Simulation summary

According to PBE0@PBE, the (1 0 0) facet of cristobalite-type GeO2 (P41212, tetragonal) (10.0 Å film) has a calculated lowest direct bandgap of 5.885 eV. Experiment gives bulk GeO2 (rutile, P42/mnm) a band gap of 4.6 eV (single crystal, spectroscopic ellipsometry).